Simulation summary

MgZnSn2O6 (R3, No. 146), neutral O vacancy defect (site 1 of 2), supercell size: 40 atoms, reference: pure elements by DFT (r2SCAN) => E_f 4.28 eV
YNi, (001) film, ≈11 Å thick, Ni → Al substitution at the outermost Ni sites by DFT (r2SCAN) => density of states within about 0.2 eV of the Fermi energy 0.896 states/eV per atom
ordered Sn0.5Si0.5O2 (Cmmm, No. 65) by DFT-PBEsol (remark: doubtful: it includes the strain energy of another functional's geometry) => formation enthalpy -2.12 eV/atom
rutile titanium dioxide, (110) facet, 6.5 Å thin film by PBE+U => ionization potential 7.32 eV; vs observed: ionisation energy 8.2 eV ((110) face)
zinc blende indium bismuthide, Cd dopant on an In site, substitution level 1/16 by PET-OMat-S (machine-learned potential) => substitution energy 0.28 eV
t-tellurium by PET-OMat-S+D3(BJ) (machine-learned potential) => mean atomic volume 32.7 Å3/atom; vs observed: volume 34.00 Å³/atom (diffraction)
TaWN2 (Pmc2_1, No. 26), C dopant on a N site (next to 4 Ta and 2 W), 25% C substitution by DFT (r2SCAN) => density of states within about 0.4 eV of the Fermi energy 0.233 states/eV per atom
Al5InN2P4 (Pm) by TPSS => average electron effective mass 0.22 m0
zinc silicon nitride (ZnSiN2) (R3m, No. 160) by DFT (LDA) => calculated maximum bandgap in the neighbourhood of the Fermi energy 1.001 eV, calculated HOMO-LUMO gap 1.001 eV
NaSn2As2 (R-3m), (11-20) surface, 8.1 Å film by DFT-PBE => density of states within about 0.2 eV of the Fermi energy 0.605 states/eV per atom
Sr2TiNbO6 (P4/mmm, No. 123), Sn dopant on a Ti site, substitution level 1/4 by DFT (LDA) => density of states within about 0.4 eV of the Fermi energy 0.218 states/eV per atom
ε-Fe3Ge by DFT-PBEsol => cell length a 5.077 Å, c-axis lattice parameter 4.160 Å, mass density 8.589 g cm⁻³, mean distance to the closest neighbouring atom 2.493 Å, minimum nearest-neighbour distance 2.478 Å; vs observed: a = 5.19, c = 4.22 Å (hexagonal D0_19 (ε))